Task: estimate the r2SCAN meta-GGA result for ZnRuMnV in F-43m (remark: doubtful).
Answer: N(E) within ~0.4 eV of E_F 0.622 states/eV per atom, spin polarization near E_F -42.51 % and highest spin magnetic moment among all atomic sites 3.329 μB

Task: estimate the r2SCAN meta-GGA result for a neutral nitrogen vacancy (V_N) (site 1 of 3) in CoLaN3 in C2/m (supercell size: 30 atoms).
Answer: average outward displacement of the defect's nearest neighbors 0.091 Å and maximum host-atom displacement 0.283 Å

Q: What does DFT (PBEsol) give for Ti substituting for Zr in MnFeZrSi2 in I-4m2 (1 in 5)?
A: The N(E) within ~0.4 eV of E_F is 0.697 states/eV per atom, the spin polarization near E_F is -30.44 %, the M_tot per cell is 15.8 μB and the highest spin magnetic moment among all atomic sites is 2.048 μB.

Q: What does optB86b-vdW give for a neutral potassium vacancy (V_K) in Mg4KSb3 in P4/mmm (supercell size: 32 atoms)?
A: The calculated maximum bandgap in the neighbourhood of the Fermi energy is 0.848 eV and the calculated E_gap (HOMO-LUMO) is 0.000 eV.

Q: What does r2SCAN meta-GGA give for a neutral Ca vacancy (20-fold site) in Ca3Ag2Al7 in R-3m (48-atom cell)?
A: The average outward displacement of the defect's nearest neighbors is -0.032 Å and the maximum host-atom displacement is 0.127 Å.

Q: What does LAK give for the trirutile-type Bi2MgO6 (001) surface (film 14.7 angstroms in thickness) (remark: doubtful: it includes the strain energy of another functional's geometry)?
A: The surface energy per unit area is 1.66 J/m2.

Q: What does DFT-LDA give for Ni2Ti4P3 in Amm2?
A: The N(E) within ~0.4 eV of E_F is 0.598 states/eV per atom.

Q: What does HSE06 hybrid DFT give for a germanium substitutional on aluminum (Ge_Al) (site 2 of 2) in Al2Ga4BP7 in R3m (site fraction 1/6) (remark: doubtful)?
A: The M_tot per cell is 1 μB.

Q: What does r2SCAN+SOC give for Pd substituting for Rh (site 1 of 3) in Sr2Rh4AgSb3 in P-4m2 (1 in 16)?
A: The N(E) within ~0.4 eV of E_F is 0.632 states/eV per atom.

Task: estimate the HSE12 result for ZnSrO2 in Pnma.
Answer: calculated min. direct gap 4.350 eV
In experiments on ZnSrO2 (Pnma), the band gap is 3.95 eV (nanostructure, optical absorption edge).

Task: estimate the DFT (PBEsol) result for Sc4NiCu2Ga in R-3m.
Answer: N(E) within ~0.4 eV of E_F 0.724 states/eV per atom

Task: estimate the DFT-LDA result for neutral aluminum on the germanium site (Al_Ge) in Al2Co2Ge in P-3m1 (30 atoms per supercell, pure elements as reference) (remark: doubtful: it includes the strain energy of another functional's geometry).
Answer: formation energy E_f -0.23 eV